Simulation summary

## K2OsBr6 (space group C2/m)
mBEEF results
largest on-site spin moment: 1.570 Bohr magnetons

## Ti3B4 (010) surface (space group Immm), 4.8 Å film
DFT (r2SCAN) results
E_vac − E_F: 4.4 eV

## CaPtAs (space group P-6m2), (11-20) surface, 8.4 Å film
MVS results
E_vac − E_F: 4.1 eV

## Mo2Al (space group P-3m1), neutral V_{Mo}, 27-atom cell, Al-rich
DFT-PBEsol results
energy of formation: 2.0 eV

## Ag2Sn3Se8 (space group C2/m), (100) surface, 12.5 Å film
DFT (LDA) results
E_vac − E_F: 5.9 eV

## Sc6Se5S (010) surface (space group C2/m), 5.7 Å film
DFT (r2SCAN) results
mean nearest-neighbour distance: 2.572 Å
geometric slab thickness excluding atomic radii: 3.995 Å
closest atom–atom distance: 2.429 Å

## Fe3Ge (space group Pm-3m)
WC results
DOS within ~0.2 eV of E_F: 0.757 states/eV per atom
average electron speed at the Fermi level: 2.323 10⁵ m/s
DOS spin polarization near E_F: -62.12 %
largest on-site spin moment: 2.127 Bohr magnetons
experimental value: ordered moment = 2.2 μB (for Fe, by magnetisation measurements)

## alpha-Ga2O3, Ir_{Ga}, 1 in 16
DFT (r2SCAN) results
a: 5.005 Å
c-axis lattice parameter: 13.47 Å
average bond length at the dopant site (6 nearest neighbors): 2.056 Å
change in average atomic volume: 1.028 %